DFT results

[HSEsol] YSc2InC (space group No. 123): volume per atom = 19.9 A^3/atom
[DFT (r2SCAN)] MgMn2SnO6 (space group No. 146), neutral tin-on-manganese antisite (site 1 of 2), 40 atoms/cell: total spin magnetic moment of the cell = 29 μ_B, maximum spin magnetic moment on a single atom = 4.139 μ_B
[hybrid DFT (HSE06)] CdSn4Se5 (space group No. 87), (100) slab, film 9.3 angstroms in thickness: ionisation energy = 4.61 eV
[PET-OMAD-S (machine-learned potential)] RhAsSe (space group No. 198): volume per atom = 17.3 A^3/atom
[HSEsol] CuSn4 (space group No. 125), (101) slab, film 6.4 angstroms in thickness: calculated energy gap = 0.00 eV
[GFN1-xTB (tight binding)] Ge3Si7C2 (space group Cm), B substituting for C (next to 2 Ge and 2 Si), 1 in 6: N(E) within ~0.4 eV of E_F = 0.158 states/eV per atom
[WC] SnHg3Se4 (space group No. 121), (100) slab, film 15.7 angstroms in thickness: surface energy σ = 0.50 J m⁻²
[DFT (LDA)] α-Ti (space group P63/mmc), (10-11) surface, 11.0 Å film: N(E) within ~0.2 eV of E_F = 1.745 states/eV per atom
[DFT (PBEsol)] Ag2ZnIn (space group No. 139), substitutional gold impurity at the silver site, 1 out of 16: substitutional energy = -0.26 eV
[hybrid DFT (HSE06)] LuVO4 (space group No. 15), substitutional tin impurity at the lutetium site, 1 out of 4 (remark: doubtful: it includes the strain energy of another functional's geometry): substitutional energy = 7.68 eV
[DFT (r2SCAN)] TaAsO5 (space group No. 85), (100) slab, film 16.6 angstroms in thickness: ionisation energy = 8.10 eV
[DFT (PBEsol)] CaPdNi3B (space group No. 191), substitutional aluminum impurity at the boron site, 1 out of 6: N(E) within ~0.4 eV of E_F = 0.577 states/eV per atom
[hybrid DFT (HSE06)] Nb2In (space group No. 139), neutral indium vacancy, 27-atom supercell, Nb-rich conditions (remark: doubtful: it includes the strain energy of another functional's geometry): formation enthalpy = 3.46 eV
[r²SCAN+SOC] TiTaSb (space group I4/mmm): volume per atom = 19.4 A^3/atom
[DFT (r2SCAN)] PtPd2Au (space group No. 166), (11-20) slab, film 11.1 angstroms in thickness: N(E) within ~0.2 eV of E_F = 1.376 states/eV per atom
[PET-OMat-S (machine-learned potential)] VMoRu (space group No. 129), (100) slab, film 6.0 angstroms in thickness: surface energy σ = 2.76 J m⁻²
[r²SCAN+rVV10] Nb2WSe2Te4 (space group No. 156), neutral niobium vacancy (site 1 of 2), 36 atoms/cell: N(E) within ~0.4 eV of E_F = 0.448 states/eV per atom
[vdW-DF3-opt1] Ag2Zn2Sn (space group No. 127): N(E) within ~0.2 eV of E_F = 0.317 states/eV per atom
[DFT (LDA)] TiP-type ZrP: N(E) within ~0.4 eV of E_F = 0.296 states/eV per atom
[DFT (r2SCAN)] Y3Fe8Ni (space group No. 166), neutral iron vacancy (6-fold site), 36 atoms/cell: N(E) within ~0.4 eV of E_F = 0.699 states/eV per atom, spin polarization near the Fermi level = -48.30 %, total spin magnetic moment of the cell = 52.99 μ_B, maximum spin magnetic moment on a single atom = 2.798 μ_B
[DFT (LDA)] fluorite-type CoSi2, substitutional iridium impurity at the cobalt site, 1 out of 8 (remark: doubtful: it includes the strain energy of another functional's geometry): substitutional energy = 0.43 eV
[DFT (r2SCAN)] Ti3Ir4In (space group No. 123): length of lattice vector a = 4.147 Å, lattice parameter c = 7.122 Å
[DFT (r2SCAN)] YTiSi2O7 (space group No. 5), substitutional hydrogen impurity at the oxygen site (site 2 of 4), 7.14% H substitution: length of lattice vector a = 6.656 Å, lattice constant b = 8.645 Å, lattice parameter c = 4.683 Å, average distance from the dopant site to its nearest neighbor = 1.530 Å, relative change in mean atomic volume = 1.553 %
[DFT (PBEsol)] Co2FeSi (space group No. 225), substitutional nickel impurity at the silicon site, 1 out of 8: N(E) within ~0.4 eV of E_F = 0.928 states/eV per atom, spin polarization near the Fermi level = -56.55 %, total spin magnetic moment of the cell = 42.06 μ_B, maximum spin magnetic moment on a single atom = 2.744 μ_B
[hybrid DFT (HSE06)] Ti6VFe2Pt3N3 (space group C2/m): net magnetization = 0.44 μ_B/atom
[PET-OMat-S (machine-learned potential)] ZrMn6AlIn4Sn (space group No. 187): bulk modulus = 75 GPa
[DFT (PBEsol)] Pu2Pd2In (space group No. 127), (101) slab, film 5.2 angstroms in thickness (remark: not the ground state): N(E) within ~0.2 eV of E_F = 3.526 states/eV per atom, spin polarization near the Fermi level = 87.31 %, maximum spin magnetic moment on a single atom = 5.034 μ_B
[HISS] ScCuGe (space group No. 189), (10-10) slab, film 16.7 angstroms in thickness (remark: doubtful: it includes the strain energy of another functional's geometry): surface energy σ = 1.82 J m⁻²
[r²SCAN+D4] In3AlP4 (space group R-3m), (11-20) surface, 9.5 Å film: calculated energy gap = 0.00 eV [experiment: In3AlP4 (alloy, P63mc): band gap = 2.05 eV (nanostructure, 300 K, cathodoluminescence)]
[SevenNet-l3i5 (machine-learned potential)] MgAs2O6 (space group No. 162), (11-20) slab, film 9.6 angstroms in thickness: surface energy σ = 1.06 J m⁻²
[DFT (r2SCAN)] Mn2Fe9Co5 (space group No. 123), substitutional nickel impurity at the cobalt site (site 3 of 3), 1 out of 10: N(E) within ~0.4 eV of E_F = 0.525 states/eV per atom, spin polarization near the Fermi level = -14.98 %, total spin magnetic moment of the cell = 76.69 μ_B, maximum spin magnetic moment on a single atom = 2.804 μ_B
[DFT (r2SCAN)] La5ScZn4, (110) film, thickness ~8 Å, Cd replacing the outermost Zn atoms: WF = 3.40 eV